Calculated properties

We ran DFT (PBEsol) on Ni$_3$AgIn$_2$ in P$\bar{6}$m2, No. 187 and found that its a is 5.113 angstrom, its c lattice constant is 4.324 angstrom, its volumetric mass density is 8.713 g/cm3 and its mean nearest-neighbor separation is 2.568 angstrom.

When TiNb$_2$Ru$_3$ in P4/mmm, No. 123 is calculated with MACE-MPA-0 (machine-learned potential) (remark: without LO-TO splitting), the maximum zone-center phonon frequency (no LO-TO splitting) is 262 1/cm.

When NaNCO in R3m, No. 160 (at 2 GPa) is calculated with DFT (PBEsol), the V/N is 13.2 A^3/atom. Experimentally, NaNCO (R3m) at ambient pressure has a volume of 13.93 Å³/atom (diffraction).

We ran r2SCAN+rVV10 on InSn$_3$ in I4/mmm, No. 139 (remark: doubtful: it includes the strain energy of another functional's geometry) and found that its E$_{form}$ is 0.13 eV/atom.

When ScInN2 in R3m (+2.25% uniaxial strain along [11-20]) is calculated with HSEsol, the computed E$_g$ (direct) is 2.226 eV.

When MoCoCu$_2$ in P4mm, No. 99 is calculated with MACE-MPA-0 (machine-learned potential), the Hill shear modulus is 49.55 GPa, the VRH-averaged elastic modulus E is 133.9 GPa, the elastic stiffness c11 is 236.1 GPa, the elastic stiffness c12 is 102.2 GPa, the elastic stiffness c13 is 130.9 GPa and the elastic stiffness c33 is 166.1 GPa.

We ran HSE06+D3(BJ) on AlBNAs in R3m and found that its computed E$_g$ (direct) is 1.457 eV.

When geikielite (MgTiO3) in R-3 is calculated with r2SCAN0, the computed E$_g$ (direct) is 6.442 eV. Experimentally, MgTiO3 (R-3) has a band gap of 3.7 eV (298 K).

When CsK2Bi in Fm-3m is calculated with DFT (r2SCAN), the volumetric mass density is 4.106 g/cm3, the mean nearest-neighbor separation is 3.807 angstrom, the a is 8.792 angstrom and the ⟨d$_{NN}$⟩ (Bi site, 8-fold coordination) is 3.807 angstrom.

We ran PBE0 on defect chalcopyrite cadmium gallium selenide and found that its computed band gap is 3.08 eV. Measurements on it find a band gap of 2.43 eV (single crystal, photoelectric measurements).

We ran PET-OMAD-S (machine-learned potential) on hcp lutetium (at 1.5 GPa) and found that its V/N is 26.2 A^3/atom. As measured, Lu (P63/mmc) at ambient pressure has a volume of 29.50 Å³/atom (diffraction).

When SrZn$_5$ in P6/mmm, No. 191 (fixed SrAg$_5$ cell) is calculated with DFT (PBEsol), the e-ph resistivity at 300 K (I ∥ ab) is 39.02 μΩ·cm, the phonon-induced electrical resistivity in the c direction at 300 K is 24.52 μΩ·cm, the electron-phonon coupling parameter is 0.938 and the electronic MFP λ$_e$ (T = 300 K) is 4.360 nm.

When Ca3NSb in Pm-3m is calculated with DFT (PBEsol), the a is 4.803 angstrom, the volumetric mass density is 3.836 g/cm3, the mean nearest-neighbor separation is 2.601 angstrom, the shortest Ca–neighbor distance in the first coordination shell is 2.402 angstrom and the longest Ca–neighbour distance in the first coordination sphere is 2.402 angstrom. When it is measured, a = 4.854 Å (powder X-ray diffraction).

We ran DFT (PBEsol) on bcc thallium and found that its elastic stiffness c44 is 13.14 GPa, its Poisson's ratio from the Hill-averaged bulk and shear moduli is 0.402, its speed of sound (longitudinal, polycrystalline) is 1.980 km/s, its transverse sound velocity v$_t$ of the polycrystalline aggregate is 0.800 km/s and its elastic Debye temperature θ$_D$ is 88.26 K. As measured, Tl (Im-3m) has a C44 of 12 GPa (at 523 K, by inelastic neutron scattering). As measured, Tl (P63/mmc) has a Poisson's ratio of 0.45 (polycrystal, 295 K), a longitudinal speed of sound of 1630 m/s (293 K), a transverse speed of sound of 480 m/s, or 0.48 km/s and a Debye temperature of 96 K (298 K, calorimetric, room temperature fit).

We ran PET-MAD-S 1.6 (machine-learned potential) on Cu$_2$Al$_3$ in P$\bar{3}$m1, No. 164 (biaxial ε$_∥$ = +1%, (0001) plane) and found that its V/N is 14.8 A^3/atom.

When ZnHg3Te4 in P-43m is calculated with Stillinger-Weber (force field), the E$_{mix}$ (ref. ZnTe and HgTe, both F$\bar{4}$3m) is 5.439 meV/atom.